First-principles data

hexagonal Ge2Sb2Te5; GW (G0W0 from PBE); computed bandgap energy 0.48 eV [experiment: optical gap 0.5 eV (hexagonal)]
ordered Hg0.5Zn0.5Cl2, 2D slab; DFT (PBE); computed bandgap energy 2.63 eV
CoPdGe [P-62m]; DFT-LDA; computed bandgap energy 0.00 eV
Al1 La2 O6 Y1 [Amm2, orthorhombic]; B3LYP; computed bandgap energy 4.71 eV
Al1 Co2 Cu1 O4 [C2/m, monoclinic], +1.5% biaxial strain in the (001) plane, other dimensions held; DFT (PBE); computed bandgap energy 0.00 eV
SnSi7 [Pm]; DFT (PBEsol); computed bandgap energy 0.00 eV
pyrargyrite (Ag3SbS3), -1.6% biaxial strain in the (0001) plane; HSE06@PBE; computed bandgap energy 1.14 eV [experiment: unstrained Ag3SbS3 (pyrargyrite, R3c): band gap 1.8 eV]
As1 Mg1 Na1 [P4/nmm, tetragonal], -2.25% biaxial strain in the (001) plane; GW (G0W0 from PBE); computed bandgap energy 1.76 eV
2H-ZnS; DFT-LDA; computed bandgap energy 2.12 eV [experiment: band gap 3.91 eV (2H, 2 K, gap at Gamma)]
Co1 Ga1 Re2 [Fm-3m, cubic]; DFT (PBEsol); computed bandgap energy 0.00 eV
Br3 Ru1 [P63/mcm, hexagonal], -1.2% biaxial strain in the (0001) plane; optB88-vdW; computed bandgap energy 0.00 eV
ordered Mg0.5Zn0.5O [P3m1, trigonal], P3m1 order with 50% unlike pairs; PBEsol+D3; computed bandgap energy 1.84 eV [experiment: Mg0.5Zn0.5O (alloy): band gap 4.5 eV (film, metastable solid solution)]
Lu4 O12 Ti3 [R-3, rhombohedral], at 8 GPa; DFT-LDA; computed bandgap energy 2.67 eV
LiZnP [F-43m]; HSE06@PBE; computed bandgap energy 1.91 eV [experiment: band gap 2.04 eV (half-Heusler)]
Sc1 Si3 [Pm-3m, cubic], on the lattice of ScGa3; DFT-LDA; computed bandgap energy 0.00 eV
Al1 Ga2 P3 [I-4m2, tetragonal], +1% biaxial strain in the (110) plane; DFT (PBEsol); computed bandgap energy 1.35 eV
Cd1 Mg1 Se10 Zn8 [P3m1, trigonal]; HSE06@PBE; computed bandgap energy 1.90 eV
PtZrTiS6, sheet, +0.75% biaxial strain in its plane; PBE+SOC; computed bandgap energy 0.90 eV
Al1 O4 Ta1 [Cmc21, orthorhombic], +6.75% shear strain between [001] and [010]; r2SCAN meta-GGA; computed bandgap energy 3.83 eV
GeSiO4 [P-421m]; HSE06@PBE; computed bandgap energy 4.55 eV
O3 Sc1 Y1 [P3m1, trigonal]; revPBE; computed bandgap energy 3.63 eV [experiment: O3 Sc1 Y1 (phase not stated): band gap 5.8 eV (film, co-sputtered on Ge)]
cubic CsPbBr3 [Pm-3m, cubic], +1.5% shear strain between [001] and [110]; HSEsol; computed bandgap energy 2.35 eV
bismoclite (BiOCl); DFT (PBE); computed bandgap energy 2.60 eV [experiment: band gap 3.44 eV (tetragonal, powder, UV-vis diffuse reflectance)]
Al3 B4 N7 [Cm, monoclinic], at 4 GPa; HSE06@PBE; computed bandgap energy 3.78 eV
B2 RuAl [Pm-3m, cubic], +3% biaxial strain in the (001) plane, other dimensions held; DFT (PBE); computed bandgap energy 0.00 eV [experiment: unstrained RuAl (Pm-3m): band gap 0 eV (metallic, no gap)]
w-BN [P63mc], -2.4% uniaxial strain along [11-20]; DFT-LDA; computed bandgap energy 4.85 eV [experiment: unstrained BN (h-BN, P63/mmc): band gap 5.9 eV (approximate)]
VNiTa2Si2 [Amm2], at 6 GPa; DFT (PBE); computed bandgap energy 0.00 eV
Hf3 O6 Sr1 [P4/mmm, tetragonal]; r2SCAN+rVV10; computed bandgap energy 0.00 eV
antifluorite Mg2Sn, +4.5% shear strain between [001] and [110]; optB88-vdW; computed bandgap energy 0.00 eV [experiment: unstrained Mg2Sn (antifluorite, Fm-3m): band gap 0.21 eV (298 K)]
beta-quartz GeO2 [P6222, hexagonal]; HSE06@PBE; computed bandgap energy 4.83 eV [experiment: GeO2 (rutile, P42/mnm): band gap 4.6 eV]
Se1 Sn3 Te2 [I4/mmm, tetragonal]; r2SCAN meta-GGA; computed bandgap energy 0.00 eV
Hf3 O8 Si1 [Immm, orthorhombic], Immm order; r2SCAN meta-GGA; computed bandgap energy 3.35 eV